First-principles data

ThRh3 (Pm-3m); r²SCAN+rVV10, corrected for spin-orbit coupling; formation energy per atom: -0.7 eV/atom; vs experiment: formation enthalpy = -241 kJ/mol, or -0.625 eV/atom (high-temperature direct synthesis calorimetry)
cubanite (CuFe2S3) (Pnma, No. 62); hybrid DFT (HSE06); Fe spin moment: 3.56 μB; vs experiment: ordered moment = 3.2 μB (for Fe, roughly)
tolbachite (copper(II) chloride); DFT (PBE); formation energy per atom: -0.6 eV/atom; vs experiment: formation enthalpy = -220.1 kJ/mol (298 K)
Cd4As2I3 (Pa-3, No. 205); vdW-DF-cx; mean atomic volume: 30 Å³ per atom; vs experiment: volume = 30.46 Å³/atom (diffraction)
eitelite Na2Mg(CO3)2; vdW-DF2, Reuss's bound, as under hydrostatic pressure; B_0: 67 GPa; vs experiment: bulk modulus = 68.6 GPa (single crystal, synchrotron single-crystal XRD in a diamond-anvil cell)
LaNi12B6 (Cmc21, No. 36); hybrid DFT (HSE06); formation energy per atom: -0.3 eV/atom
cubic strontium titanate; B3LYP; C33: 330 GPa; C44: 122 GPa; C66: 122 GPa; vs experiment: C44 = 122 GPa (cubic perovskite, single crystal, 300 K, resonant ultrasound spectroscopy)
cubic perovskite barium stannate; B3LYP; mean atomic volume: 14 Å³ per atom; vs experiment: volume = 13.87 Å³/atom (diffraction)
BiCuOSe (P4/nmm); vdW-DF3-opt2; isotropic modulus of rigidity: 33.1 GPa; polycrystalline Young's modulus E: 87.5 GPa; isotropic Poisson's ratio: 0.323; C11: 146 GPa; C12: 64.7 GPa; C13: 60.7 GPa; vs experiment: Young's modulus = 76.5 GPa (298 K), Poisson's ratio = 0.25 (298 K)
pyrochlore ytterbium titanate; vdW-DF-cx; Yb spin moment: 0.77 μB; vs experiment: ordered moment = 0.87 μB (for Yb, neutron powder diffraction)
AlVTe2O8 (P21/c); HSE06+D3; formation energy per atom: -1.9 eV/atom
monoclinic samarium niobate; r²SCAN+D3 (remark: of the electrons alone, at long wavelengths); refractive index n: 2.12; optical anisotropy Δn: 0.110